When ZnMn2TiO6 [R3] (-1.5% biaxial strain in the (0001) plane) is calculated with PET-OMat-S (machine-learned potential), the atomic volume is 10.6 A^3/atom.
We ran r2SCAN meta-GGA on CoAu7Si2 [I4/mmm] (using the CoPt7Si2 cell parameters) (remark: doubtful: the run may have ended in a false, metastable or unconverged electronic or spin state) and found that its density of states within about 0.2 eV of the Fermi energy is 0.629 states/eV per atom and its spin polarization near the Fermi level is -52.61 %.
We ran DFT (PBEsol) on IrPd7 [Fm-3m] (remark: without LO-TO splitting) and found that its top zone-centre optical mode is 240 cm^-1.
When ScHfAl4 [F-43m] is calculated with AM05, the calculated energy gap is 0.00 eV.
We ran r2SCAN meta-GGA on CsCr5Se8 [C2/m] (P = 1.5 GPa) and found that its longest Cr–neighbour distance in the first coordination sphere is 2.648 Å and its relative volume change is -2.719 %.
When NaAlS2 [R-3m] is calculated with DFT (PBEsol), the electron band mass is 0.22 m_0.
When MoMnAs [P-43m] is calculated with PET-OMat-S (machine-learned potential), the atomic volume is 15.7 A^3/atom.
We ran MACE-MPA-0 (machine-learned potential) on BaNdV2O5 [P4/mmm] (remark: without LO-TO splitting) and found that its top zone-centre optical mode is 417 cm^-1.
When Ir7Ge3Si [P-6m2] is calculated with HSE06 hybrid DFT, the calculated energy gap is 0.00 eV.
When Po3Sb2 [R-3m] is calculated with DFT-LDA, the ΔE_f is -0.04 eV atom⁻¹.
When IrAsS [Pmn21] is calculated with DFT (PBEsol), the hole effective mass (harmonic mean over directions) is 0.442 m_0, the G_H is 101.8 GPa, the Hill-averaged Young's modulus is 256.9 GPa, the median photon energy of the optical transitions is 4.000 eV and the Hill-averaged Poisson ratio is 0.262.
When BaSbO3 [Pm-3m] (P = 2 GPa) is calculated with DFT (PBEsol), the Hill-averaged Poisson ratio is 0.277, the aggregate compressional wave velocity V_P is 6.029 km/s, the v_t (polycrystal) is 3.347 km/s and the Debye temperature from elastic wave velocities is 450.9 K.
When β-V2O5 is calculated with r²SCAN+D3(BJ), the atomic volume is 11.2 A^3/atom. Measurements on V2O5 (Pmmn) find a volume of 12.65 Å³/atom (diffraction).
When LiCu2AgZrSe4 [P-42m] (+3% shear strain between [001] and [100]) is calculated with HSE06 hybrid DFT, the calculated smallest direct gap is 2.688 eV, the E_strain is 1.050 meV/atom and the stress in shear is 0.475 GPa.
We ran r2SCAN meta-GGA on DySH [P-6m2] and found that its total magnetic moment per atom is 1.67 μB per atom.
When CaTe [R-3m] is calculated with r²SCAN+D3(BJ), the electron band mass is 0.95 m_0.